Calculated properties

PBEsol predicts that Ni4Cu3 (I4/mmm) (on the lattice of Zn4Cu3) has a computed E_gap of 0.00 eV.

r²SCAN predicts that Bi2CsK4Li (P3m1, trigonal) has a computed E_gap of 0.30 eV.

RS-DDH predicts that Cl6CsP (F-43m, cubic) has a computed E_gap of 5.51 eV.

AM05 gives NiPt3S4 (Fmmm, orthorhombic) a computed E_gap of 0.00 eV.

r²SCAN predicts that AlY (Pm-3m, cubic) has a computed E_gap of 0.00 eV.

PBEsol gives Ba2LaO6Ru (R-3, rhombohedral) (+1.6% strain along [1-100], no Poisson relaxation) a computed E_gap of 0.15 eV.

HSE06 gives MnNb2Zr (P4/mmm, tetragonal) a computed E_gap of 0.00 eV.

r2SCAN+D4 predicts that Ga4Se3Te (P6_3mc, hexagonal) (+1.5% strain along [1-100], no Poisson relaxation) has a computed E_gap of 0.73 eV.

GW (G0W0@HSE06) predicts that Bi2CaO6Zr (R3, rhombohedral) has a computed E_gap of 4.54 eV.

r2SCAN+SOC gives Ti3GeO (Pm-3m) (on the lattice of Ti3PbO) a computed E_gap of 0.00 eV.

vdW-DF2 predicts that MnFe3PtNi3 (Imm2) (-1% biaxial strain in the (001) plane) has a computed E_gap of 0.00 eV.

PBEsol predicts that CrN4Nb3 (R-3m, rhombohedral) (cell parameters taken from Hf3CrN4) has a computed E_gap of 0.00 eV.

MS-B86bl gives Hf3Cu (P4/mmm) a computed E_gap of 0.00 eV.

Experiment gives unstrained Se0.5Te0.5 (alloy, P3121) an optical gap of 0.75 eV (approximate, nominal composition, optical absorption). r2SCAN+D3(BJ) gives SeTe (P1, triclinic) (uniaxial strain ∥ [100]: +0.5%) a computed E_gap of 0.66 eV.

LDA (VWN) gives O6ScY3 (R-3, rhombohedral) (uniaxial strain ∥ [0001]: +4.5%) a computed E_gap of 4.24 eV.

HSE06 predicts that R-phase BiFeO3 (-1% (11-20) biaxial strain) has a computed E_gap of 3.47 eV.

HSE06+D3 predicts that CSe2 (P4_2/mnm, tetragonal) (pressure: 3 GPa, input structure: P42/mnm) has a computed E_gap of 2.20 eV.

WC gives YLuAl2O6 (P4/mmm) a computed E_gap of 2.91 eV.

When NiSi (Pnma) is measured, the band gap is 0 eV (a metal, no gap). MS2 gives NiSi (Pmmn) a computed E_gap of 0.00 eV.

LDA predicts that H4MgTl2 (I4/mmm, tetragonal) has a computed E_gap of 0.00 eV.

HSE06 gives Br6Cs2KY (P4/mmm, tetragonal) (ordered, space group P4/mmm, 33% unlike pairs) a computed E_gap of 3.69 eV.

HISS predicts that Be8Ta3Zr (Fmmm, orthorhombic) has a computed E_gap of 0.00 eV.

PBEsol gives Mn4NbZr (F-43m, cubic) (all spins aligned parallel) a computed E_gap of 0.00 eV.

LAK gives OSc3Tl (Pm-3m, cubic) a computed E_gap of 0.00 eV.